Calculated properties

Within HSE06, AlAuTe₄Zn₂ (I-42m, tetragonal) is found to have a computed minimum direct energy gap of 1.636 eV, a m_h* (harmonic average over directions) of 0.272 mₑ, a Voigt–Reuss–Hill shear modulus of 23.12 GPa, a Young's modulus (Voigt–Reuss–Hill average) of 60.23 GPa, a C11 of 70.85 GPa and a C12 of 40.36 GPa.
CdO₂Zn (Pmc2₁, orthorhombic) was studied in BLYP, where its computed minimum direct energy gap equals 0.191 eV.
Experimentally, CdSe (P63mc) has a band gap of 1.74 eV (300 K). Within HSE06, cadmium(II) selenide (P4₂/mnm, tetragonal) is found to have a computed minimum direct energy gap of 1.675 eV.
When MgSiAs2 (I-42d) is measured, the band gap is 1.83 eV. chalcopyrite MgSiAs2 (I-42d) was studied in LDA, where its computed minimum direct energy gap equals 1.050 eV.
B₃NP₂ (P3m1, trigonal) was studied in HISS, where its computed minimum direct energy gap equals 2.622 eV, its m_h* (harmonic average over directions) equals 0.374 mₑ, its Voigt–Reuss–Hill shear modulus equals 166.4 GPa, its Young's modulus (Voigt–Reuss–Hill average) equals 397.6 GPa, its C11 equals 408.3 GPa and its C12 equals 151.5 GPa.
BiCsK₂ (Fm-3m, cubic) was studied in LDA, where its computed minimum direct energy gap equals 0.691 eV.
In experiments on unstrained MgTe (F-43m), the band gap is 3.5 eV (quoted in the Experimental column of Table 1). Within LDA, magnesium telluride (R-3m, rhombohedral) (+1% uniaxial strain along [11-20]) is found to have a computed minimum direct energy gap of 1.985 eV.
Within HSE06, AgBaBiTe₃ (P2₁/m, monoclinic) is found to have a computed minimum direct energy gap of 1.342 eV.